Simulation summary

orthorhombic AlNbNi [Amm2], (100)-oriented surface / r²SCAN / E_surf: 2.2 J/m2
orthorhombic AsRhTi [Pnma] / r²SCAN / cell volume per atom: 15 Å³/atom [observed: volume = 14.88 Å³/atom (diffraction)]
rhombohedral NOZr6 [R32] / PBEsol / calculated density: 6.82 g/cm³ / energy relative to competing phases: 6 meV per atom / total DOS at the Fermi energy: 0.79 per eV per atom
GaAl3Sb4 [P-43m], Be on Ga's site / the study of a defect (r²SCAN+rVV10, against HSE06's band edges) / formation energy of the defect with the Fermi level at mid-gap, under growth conditions that favour it: 0.18 eV
CaTi3O [Cmcm] / PBEsol / net spin moment: 0.0 μ_B/atom
Ti3Ni4Ga2 [P-3m1] / r²SCAN / formation enthalpy: -0.5 eV atom⁻¹
bismutocolumbite (BiNbO4), point defect Pd_Bi / r²SCAN, against HSE06's band edges / donor ionisation energy (EC − ED): 3.44 eV / acceptor level position above Ev: 1.77 eV / depth of the deepest CTL from the closest band edge: 1.77 eV
CaNiGe3 [I4mm], (112) surface, slab: large / RPBE / RPBE-calculated carbon adsorption energy ΔE_C*: 3.40 eV
orthorhombic Cu4LaSr [Immm] / r²SCAN / average energy of a set of vacancies: 1.18 eV
tetragonal CuMnZr4 [I422], (332)-oriented surface / r²SCAN / E_surf: 1.7 J/m2
Co2FeO4 [Imma], (121) surface / r²SCAN (remark: may be polar) / E_surf: 1.4 J/m2
tetragonal Ga2SnTe [I-42d] / r²SCAN (remark: no self-trapped carrier was found) / stabilisation energy of the self-trapped hole relative to the delocalised hole: 0.00 eV
monoclinic O5SiW [C2/c] / r²SCAN / depth of the hole polaron level: 1.93 eV / stabilisation energy of the self-trapped hole relative to the delocalised hole: 0.85 eV
Ca3Y4S8 [C2/m] / r²SCAN / formation enthalpy: -2.4 eV atom⁻¹
monoclinic Ba3MoO6 [P21/c] / r²SCANh / formation enthalpy: -2.8 eV atom⁻¹
half-Heusler TiPtSn [F-43m] / optB86b-vdW / formation enthalpy: -0.8 eV atom⁻¹